Simulation summary

CaSiN2 (space group Pbca) was studied in r2SCAN+D3, where its lattice constant a equals 5.089 Å, its lattice constant b equals 10.138 Å and its lattice constant c equals 14.763 Å. When it is measured, a = 5.123, b = 10.207, c = 14.823 Å (150 K, diffraction, on the paper's own axes).
Within DFT (PBE), manganese thiophosphate (MnPS3) (space group C2/m, #12) is found to have a lattice constant a of 6.059 Å, a lattice constant b of 10.497 Å and a lattice constant c of 7.741 Å. Experiment gives it a = 6.083, b = 10.534, c = 6.801 Å (powder XRD refinement, on the paper's own axes).